magnesium cadmium telluride (MgCd2Te3) (C222, No. 21), C222 order with 13% unlike pairs by WC (remark: doubtful: it includes the strain energy of another functional's geometry) => enthalpy of formation -0.45 eV/atom
intermetallic RhCu4Ag4 (I4/mmm, No. 139) by HSE06 => density of electronic states g(E) within roughly 0.2 eV on either side of the Fermi level 0.252 states/eV per atom
Cu1 La1 O1 Te1 (P4/nmm, No. 129) by HSE06 => computed band gap Eg 2.24 eV; vs lab value: band gap = 2.29 eV (powder, 293 K, diffuse reflectance)
indium aluminum antimonide (In2AlSb3) (Imm2, No. 44) by HSE06@PBE => computed band gap Eg 0.78 eV